Calculated properties

Formula & Space group & expt. & Functional & Volume [Å³ per atom] \\
\hline
wurtzite MgTe & P63mc & volume 32.42 Å³/atom (diffraction) & RPBE & 36 \\